| Formula | Symmetry | Case | experimental value | Functional | Remark | Result |
|---|---|---|---|---|---|---|
| Hf2MnRh intermetallic | P4/mmm, tetragonal | Cr_Mn, 1 in 8 | - | MACE-MPA-0 (machine-learned potential) | - | substitution energy 0.64 eV |
| Hf3Mn2Ir intermetallic | P4/mmm, tetragonal | Mo_Hf (next to 6 Hf and 8 Mn), 8.33% Mo | - | PBEsol | - | density of states within about 0.4 eV of the Fermi level 0.714 states/eV per atom; net spin moment of the cell 0.000 μB; largest spin moment on one atom 0.000 μB |
| NiC4N2H8O4 | C2/m, monoclinic | ultrathin sheet, 2 layers | - | r²SCAN+rVV10 | - | cleavage energy 0.49 J/m2 |
| francium manganese antimonide (FrMnSb) | P4/nmm, tetragonal | Si_Sb, 1 in 8 | - | HSE06 | - | theoretical widest gap near the Fermi level 0.494 eV; theoretical gap between filled and empty levels 0.306 eV; net spin moment of the cell 1 μB; largest spin moment on one atom 4.607 μB |
| niobium vanadium fluoride (NbVF6) | Fm-3m, cubic | Zr_Nb, 1 in 4 | - | LDA | not the ground state | density of states within about 0.4 eV of the Fermi level 0.610 states/eV per atom; spin polarisation near the Fermi level -14.94 %; net spin moment of the cell 8.989 μB; largest spin moment on one atom 2.271 μB |
| CsRb2Au3SbAs | Cm, monoclinic | - | - | r²SCAN0 | - | median energy of the optical transitions 4.546 eV |
| In7As6Sb | P1 | - | - | r²SCAN | - | lattice constant a 4.363 Å; lattice constant b 9.761 Å; lattice constant c 10.70 Å |
| Sr3Sb2S4Te2 | R-3m | neutral S vacancy (next to 3 Sb and 3 Sr), 33-atom cell | - | HSE06+D3(BJ) | - | theoretical widest gap near the Fermi level 0.678 eV; theoretical gap between filled and empty levels 0.678 eV |
| Nb6PtAl | Pm-3 | - | - | r²SCAN | - | volume 17.3 Å³/atom |
| magnesium silver indium telluride (MgAgInTe3) | P1, triclinic | - | - | LDA | - | theoretical band gap 0.22 eV |
| SrAuZn11 intermetallic | P-1, triclinic | V_Zn (q = 0) (next to 10 Zn), 26-atom cell, from the pure elements | - | HSE06 | doubtful: it includes the strain energy of another functional's geometry | defect formation energy 0.77 eV |
| YCuP | P-6m2 | (11-20) surface, 7.8 Å film | - | HSE06 | - | work function 3.78 eV |
| Mo3Co3Al2 | R32 | (10-10) surface, 4.0 Å film | - | HSE06 | doubtful: it includes the strain energy of another functional's geometry | surface energy 2.35 J/m2 |
| copper germanide (CuGe) | P63/mmc, hexagonal | - | - | HSEsol | - | density of states within about 0.4 eV of the Fermi level 0.275 states/eV per atom |
| vanadium tungsten aluminum carbide (V3WAl2C2) | P3m1, trigonal | (11-20) surface plane, 5.8 Å film | - | r²SCAN | - | density of states within about 0.2 eV of the Fermi level 0.664 states/eV per atom |
| KYSiS4 | P21, monoclinic | Bi_Si, 1 in 4 | - | mBEEF | - | net spin moment of the cell 0.998 μB; largest spin moment on one atom 0.252 μB |
| ordered MoS0.5Se1.5 | - | Te_Se (site 2 of 3) in a sheet, 1 in 18 | - | HSE06 | doubtful | ionization energy 6.08 eV |
| Ti2Mo3 intermetallic | R-3m, rhombohedral | - | - | PBEsol | - | density of states within about 0.4 eV of the Fermi level 1.008 states/eV per atom |
| tin titanium oxide (SnTiO3) | Pm, monoclinic | Bi_Sn, 1 in 6 | undoped SnTiO3 (R-3): band gap 1.82 eV (powder, diffuse reflectance) | r²SCAN | - | theoretical widest gap near the Fermi level 1.286 eV; theoretical gap between filled and empty levels 0.000 eV |
| BaAu3Bi3 | P63/m | (0001) surface, 12.0 Å film | - | r²SCAN | - | density of states within about 0.2 eV of the Fermi level 0.257 states/eV per atom |
| lanthanum cobalt germanide (La3Co2Ge4) | C2/m, monoclinic | As_Ge (3-fold site), 1 in 12 | - | PBEsol | - | density of states within about 0.4 eV of the Fermi level 0.666 states/eV per atom |
| D022 NbAl3 | - | - | - | r²SCAN+rVV10 | - | density of states within about 0.4 eV of the Fermi level 0.162 states/eV per atom |
| Hf3Co2Zn3 intermetallic | P31m, trigonal | Ni_Co, 1 in 6 | - | optB88-vdW | doubtful: it includes the strain energy of another functional's geometry | substitution energy -0.08 eV |
| yttrium platinum telluride (Y2PtTe) | - | thin (11-20)-oriented layer, about 10 Å thick (on the ordered crystal's own axes), with Pd for the outermost Pt | - | r²SCAN | - | work function 3.35 eV |
| Sc2PtPd intermetallic | Fm-3m, cubic | Pd_Sc (q = 0), 32-atom cell | - | LDA | - | density of states within about 0.4 eV of the Fermi level 0.620 states/eV per atom |
| barium strontium silicide (BaSrSi) | Pnma, orthorhombic | - | - | HSE06 | - | theoretical widest gap near the Fermi level 0.354 eV; theoretical gap between filled and empty levels 0.354 eV |
| Ca2AuGe2 | C2/m | - | - | PET-MAD-S 1.6 (machine-learned potential) | - | volume 22.8 Å³/atom |
| cobalt aluminum germanide (Co6AlGe) | P4/mmm, tetragonal | Ge_Al (q = 0), 32-atom cell | - | PBEsol | - | density of states within about 0.4 eV of the Fermi level 1.224 states/eV per atom; spin polarisation near the Fermi level -63.92 %; net spin moment of the cell 30.82 μB; largest spin moment on one atom 1.611 μB |
| Te2PtS6 | C2/m, monoclinic | - | - | r²SCAN+D3(BJ) | - | volume 23.7 Å³/atom |
| Fe3Ni4 intermetallic | Immm, orthorhombic | (110) surface plane, 10.1 Å film | - | LDA | doubtful: it includes the strain energy of another functional's geometry | surface energy 3.00 J/m2 |
| ordered In0.75Ga0.25Te0.375Se0.375S0.25 | Cm, monoclinic | - | - | r²SCAN+D3(BJ) | doubtful: it includes the strain energy of another functional's geometry | energy of formation -0.57 eV/atom |
| Cs2LiPO4 | Cmc21, orthorhombic | H_i (q = 0), 32-atom cell, from the pure elements | - | r²SCAN+rVV10 | doubtful: it includes the strain energy of another functional's geometry | defect formation energy 3.38 eV |